First-principles data

compound & space group & case & theory & remark & result & experimental value \\
\hline
YScAg$_4$ & C2/m & - & OFR2 & - & density of states N(E) averaged over approximately E$_F$ ± 0.2 eV 0.394 states/eV per atom & - \\
In$_2$Ga$_3$AlP$_6$ & P3m1 & - & LDA & doubtful: it includes the strain energy of another functional's geometry & ΔH$_f$ -0.3 eV per atom & - \\
ordered Al$_{0.5}$In$_{0.5}$N & P$\bar{4}$m2 & - & N12 & - & largest normal-mode wavenumber at the simulation cell's Brillouin-zone center 656.6 cm^-1; excess enthalpy over a mechanical mixture of F$\bar{4}$3m AlN and F$\bar{4}$3m InN 70.09 meV per atom & - \\
ordered PbSe$_{0.2}$Te$_{0.8}$ & R3m & - & PET-OMat-S (machine-learned potential) & doubtful: it relaxed to a cell whose proportions differ from the given one's by over 8%; without LO-TO splitting & highest phonon wavenumber at q = 0 (without LO–TO splitting) 135 cm^-1 & - \\
Ca2LuS3 & P-3m1 & - & r²SCAN & - & C$_{33}$ 130.7 GPa; C$_{44}$ 63.97 GPa; Poisson's ratio ν$_H$ in the Hill approximation 0.218; v$_L$ (polycrystal) 5.656 km/s; transverse acoustic velocity v$_T$ in polycrystalline form 3.395 km/s; elastic-constant Debye temperature T$_D$ 402.0 K & - \\
SiWCN & P3m1 & - & PET-OMat-S (machine-learned potential) & - & bulk modulus K 239 GPa & - \\
Hf$_2$CSn MAX phase & - & - & PBEsol & - & cell volume per atom 17 Å³/atom & - \\
In4GaSb3Te3 & Pmm2 & - & LAK & - & computed bandgap energy 0.4 eV & - \\
In3GaAl3As7 & R3m & - & PBEsol & - & C$_{33}$ 125.1 GPa; C$_{44}$ 29.03 GPa; Poisson's ratio ν$_H$ in the Hill approximation 0.278; hardness (Vickers, empirical estimate) 5.013 GPa; v$_L$ (polycrystal) 4.724 km/s; transverse acoustic velocity v$_T$ in polycrystalline form 2.621 km/s & - \\
PtCo$_2$Pd & P4mm & - & AM05 & - & density of states N(E) averaged over approximately E$_F$ ± 0.2 eV 0.987 states/eV per atom; average Fermi velocity 3.704 10⁵ m/s; spin polarization ratio near the Fermi energy -54.49 %; maximum spin magnetic moment on a single atom 1.816 Bohr magnetons & - \\
Al$_3$BAs$_4$ & R3m & - & r²SCAN & - & cell volume per atom 21 Å³/atom & - \\
Co$_2$Ni$_3$Ru$_3$ & Immm & - & r²SCAN & - & cell volume per atom 12 Å³/atom & - \\
H$_2$P$_2$ZrO$_6$ & P$\bar{3}$m1 & - & r2SCAN+D3(BJ) & - & cell volume per atom 12 Å³/atom & volume 12.89 Å³/atom (diffraction) \\
Ag$_2$FeInO$_4$ & C2/m & - & r²SCAN & - & G$_{Hill}$ 33.21 GPa; E$_{Hill}$ 92.14 GPa; largest normal-mode wavenumber at the simulation cell's Brillouin-zone center 655.7 cm^-1; maximum spin magnetic moment on a single atom 4.044 Bohr magnetons; Poisson's ratio ν$_H$ in the Hill approximation 0.387; v$_L$ (polycrystal) 5.115 km/s & - \\
NbW$_2$Au$_3$ & P4/mmm & on the lattice of NbW2Ir3 & r²SCAN & - & mean distance to the closest neighbouring atom 2.771 Å; mean bond length between the Au site and its 12 nearest neighbours 2.781 Å & - \\
NaNbO$_2$ & R3m & - & evGW@r2SCAN & - & computed bandgap energy 2.5 eV & - \\